* HfTi2SiO8 (C2/m): SevenNet-0+D3(BJ) (machine-learned potential) wavenumber of the lowest-lying optical phonon at the Brillouin zone centre (negative if imaginary) -118.3 cm-1
* Pb2SnTiO6 (P4mm): LDA wavenumber of the lowest-lying optical phonon at the Brillouin zone centre (negative if imaginary) -77.43 cm-1, mean electronic dielectric constant ε∞ 6.767, static refractive index n(0) averaged over directions 2.601
* Hg6SeS2Te3 (P31m): Stillinger-Weber (force field) wavenumber of the lowest-lying optical phonon at the Brillouin zone centre (negative if imaginary) 43.65 cm-1
* lead bismuth niobium oxide (Pb₂BiNbO₆) (P4/mmm): MACE-MPA-0 (machine-learned potential) wavenumber of the lowest-lying optical phonon at the Brillouin zone centre (negative if imaginary) -265.3 cm-1
* hcp Ru (P63/mmc), -2.4% biaxial strain in the (11-20) plane: PBEsol wavenumber of the lowest-lying optical phonon at the Brillouin zone centre (negative if imaginary) 215.1 cm-1
* intermetallic Co₃Pt₃Al₂ (Fmmm): EAM (force field) (remark: doubtful: it relaxed to a cell whose proportions differ from the given one's by over 8%) wavenumber of the lowest-lying optical phonon at the Brillouin zone centre (negative if imaginary) 67.96 cm-1
* chromium rhenium oxide (CrRe₂O₉) (P4/mmm): MACE-MPA-0 (machine-learned potential) wavenumber of the lowest-lying optical phonon at the Brillouin zone centre (negative if imaginary) -205.7 cm-1
* magnesium cadmium telluride (MgCd₄Te₅) (Imm2): MACE-MPA-0 (machine-learned potential) wavenumber of the lowest-lying optical phonon at the Brillouin zone centre (negative if imaginary) 27.42 cm-1
* L12 AuCu₃ (Pm3̄m), +2% uniaxial strain along [001]: CHGNet 0.3.0 (machine-learned potential) wavenumber of the lowest-lying optical phonon at the Brillouin zone centre (negative if imaginary) 85.41 cm-1
* PbTaO3 (Pm-3m), at 20 GPa: PBE wavenumber of the lowest-lying optical phonon at the Brillouin zone centre (negative if imaginary) 82.75 cm-1
* t-ZrO₂: BLYP wavenumber of the lowest-lying optical phonon at the Brillouin zone centre (negative if imaginary) 56.00 cm-1
* palladium telluride (PdTe₂) (P3̄m1), -1% biaxial strain in the (0001) plane: PBE wavenumber of the lowest-lying optical phonon at the Brillouin zone centre (negative if imaginary) 79.36 cm-1
* Ga2AlPAs2 (P3m1), -2.4% uniaxial strain along [0001]: PBE wavenumber of the lowest-lying optical phonon at the Brillouin zone centre (negative if imaginary) 57.99 cm-1
* Zn8S3Se3Te2 (P3m1): LDA wavenumber of the lowest-lying optical phonon at the Brillouin zone centre (negative if imaginary) 24.64 cm-1
* purple plague (AuAl₂) (Fm3̄m), +1.5% uniaxial strain along [001]: r2SCAN wavenumber of the lowest-lying optical phonon at the Brillouin zone centre (negative if imaginary) 228.7 cm-1
* Cs2Ag2Br3Cl3 (Fmm2): PET-OMAD-S (machine-learned potential) wavenumber of the lowest-lying optical phonon at the Brillouin zone centre (negative if imaginary) 22.73 cm-1
* PtCoAl2 (Fm-3m): LDA wavenumber of the lowest-lying optical phonon at the Brillouin zone centre (negative if imaginary) 153.9 cm-1
* LaAu (Cmcm), +1% biaxial strain in the (001) plane: PBEsol wavenumber of the lowest-lying optical phonon at the Brillouin zone centre (negative if imaginary) 58.54 cm-1
* In2S3 (R-3c), +2.4% biaxial strain in the (0001) plane, other dimensions held: MACE-MPA-0 (machine-learned potential) wavenumber of the lowest-lying optical phonon at the Brillouin zone centre (negative if imaginary) 52.15 cm-1
* TiTaVSi6 (P2): PET-MAD-S 1.6 (machine-learned potential) wavenumber of the lowest-lying optical phonon at the Brillouin zone centre (negative if imaginary) 146.7 cm-1
* Sr2SnZrO6 (I4/m): PBEsol wavenumber of the lowest-lying optical phonon at the Brillouin zone centre (negative if imaginary) -79.51 cm-1, mean electronic dielectric constant ε∞ 4.365, static refractive index n(0) averaged over directions 2.089, refractive index difference ne − no 0.032
* Cd₂STe (P4/mmm): PBE wavenumber of the lowest-lying optical phonon at the Brillouin zone centre (negative if imaginary) -65.48 cm-1
* CoNi₃GeSi₃ (Pm): GFN1-xTB (tight binding) (remark: doubtful: it relaxed to a cell whose proportions differ from the given one's by over 8%) wavenumber of the lowest-lying optical phonon at the Brillouin zone centre (negative if imaginary) 94.58 cm-1
* WMoS₂Se₂, freestanding sheet, +2.25% biaxial strain in its plane: PBE wavenumber of the lowest-lying optical phonon at the Brillouin zone centre (negative if imaginary) 109.8 cm-1
* Ga₃AlAs₂Sb₂ (Cm): r2SCAN wavenumber of the lowest-lying optical phonon at the Brillouin zone centre (negative if imaginary) 53.52 cm-1
* indium gallium sulfide (InGaS₂) (P6̄m2), on the lattice of InGaSe2: PBE+D3(BJ) wavenumber of the lowest-lying optical phonon at the Brillouin zone centre (negative if imaginary) 13.61 cm-1
* intermetallic NiCu₂Al (Cmmm): PET-OMat-S (machine-learned potential) wavenumber of the lowest-lying optical phonon at the Brillouin zone centre (negative if imaginary) 90.03 cm-1
* spinel Mg₂GeO₄: PBEsol wavenumber of the lowest-lying optical phonon at the Brillouin zone centre (negative if imaginary) 204.2 cm-1, mean electronic dielectric constant ε∞ 3.381, static refractive index n(0) averaged over directions 1.839, refractive index difference ne − no 0.000; vs experimental value: refractive index 1.769 (powder, at 589 nm, grain immersion in white light)
* hexagonal LuSi₂, +0.5% biaxial strain in the (0001) plane: PBE wavenumber of the lowest-lying optical phonon at the Brillouin zone centre (negative if imaginary) 142.9 cm-1
* calcium cadmium zinc oxide (Ca₂CdZnO₄) (P4/mmm): SevenNet-0 (machine-learned potential) wavenumber of the lowest-lying optical phonon at the Brillouin zone centre (negative if imaginary) -165.0 cm-1
* BeZnO2 (C2/m): PBEsol wavenumber of the lowest-lying optical phonon at the Brillouin zone centre (negative if imaginary) -381.9 cm-1, mean electronic dielectric constant ε∞ 3.864, static refractive index n(0) averaged over directions 1.966
* vanadium tin antimonide (V₆SnSb) (Pm3̄): PET-OMat-S (machine-learned potential) wavenumber of the lowest-lying optical phonon at the Brillouin zone centre (negative if imaginary) 93.82 cm-1